According to r²SCAN, triclinic Cr2Na5Ni4O12 (P-1, #2) has a largest spin moment on one atom of 2.340 μB.
When BaMn2Bi2 (I4/mmm) is measured, the ordered moment is 3.83 μB (for Mn, at 4 K, by neutron diffraction, on a single crystal). At the r²SCAN level, BaMn2Bi2 (I4/mmm) (+1.2% biaxial strain in the (100) plane) shows a largest spin moment on one atom of 4.127 μB.
At the PBE level, monoclinic C12Co5Y8 (C2/m, #12) shows a largest spin moment on one atom of 0.000 μB.
At the PBE level, rhombohedral CrO3V (R32, #155) (-1% equibiaxial strain in (0001)) shows a largest spin moment on one atom of 2.519 μB, an energy relative to the unstrained cell of 1.575 meV/atom and a mean in-plane stress, positive in tension of -2.323 GPa.